Calculated properties

We ran LDA on monoclinic ordered PtNiGe<sub>0.25</sub>Si<sub>1.75</sub> (Pm, #6) (-3.6% equibiaxial strain in (001)) and found that its density of states within about 0.4 eV of the Fermi level is 0.316 states/eV per atom.
We ran PBEsol on orthorhombic Ca1 Sn1 Sr1 (Pnma, #62) and found that its density is 4.037 g/cm³, its mean distance to the nearest neighbour is 3.254 Å, its lattice constant a is 8.302 Å, its lattice constant b is 5.132 Å, its lattice constant c is 9.516 Å and its mean distance from the Sn site to its 9 nearest neighbours is 3.412 Å. As measured, it has a = 8.421, b = 5.168, c = 9.685 Å (diffraction, on the paper's own axes).
When Cd4Si3GeN8 (P1) (on the lattice of Zn4Si3GeN8) is calculated with PBE0@PBE, the calculated smallest direct gap is 4.530 eV.
We ran PBE on monoclinic ordered ZnSn<sub>0.5</sub>Ge<sub>0.5</sub>N<sub>2</sub> (Pc, #7) ((010) plane strained biaxially by -1.5%, remaining dimensions unchanged) and found that its calculated band gap is 0.79 eV.
We ran CHGNet 0.3.0 (machine-learned potential) on tetragonal ordered In<sub>0.5</sub>Al<sub>0.5</sub>Sb (P-4m2, #115) (under an applied pressure of 2 GPa) (remark: doubtful: it relaxed to a cell whose proportions differ from the given one's by over 8%) and found that its lowest optical phonon at the zone centre (negative if imaginary) is 14.66 cm⁻¹.
When orthorhombic Cd1 O6 Sn5 (Pmm2, #25) (-1.5% equibiaxial strain in (001)) is calculated with LDA (remark: doubtful), the density of states within about 0.4 eV of the Fermi level is 0.129 states/eV per atom.
When monoclinic Se5 Sn3 Ta1 Te3 (Pm, #6) is calculated with LDA, the volume is 26.6 Å³/atom.
We ran SevenNet-l3i5 (machine-learned potential) on rhombohedral ordered In<sub>0.75</sub>Ga<sub>0.25</sub>AlO<sub>3</sub> (R3, #146) and found that its volume is 10.3 Å³/atom.
When orthorhombic Al1 Bi1 Ga1 In1 Sb4 (Ama2, #40) is calculated with PBEsol, the calculated band gap is 0.00 eV.
When Ga2AlSbAs2 (P3m1) is calculated with r2SCAN (remark: without LO-TO splitting), the top optical phonon is 368 cm-1.
We ran PET-OMat-S+D3(BJ) (machine-learned potential) on BAl3As4 (Amm2) (+1.5% biaxial strain in the (100) plane) and found that its volume is 20.9 Å³/atom.
We ran PBEsol on orthorhombic Ca1 O6 Pb1 Ti2 (Pmm2, #25) and found that its volume is 12.7 Å³/atom.